Calculated properties

Experimentally, Ge2N2Sr3 (P21/m) has a volume of 22.34 Å³/atom (diffraction). Ge2N2Sr3 [P21/m, no. 11] was studied in DFT-PBE, where its atomic volume equals 22.7 Å³ per atom. SrHg(SeO3)2 [P21/c] was studied in DFT-r2SCAN, where its atomic volume equals 17.2 Å³ per atom.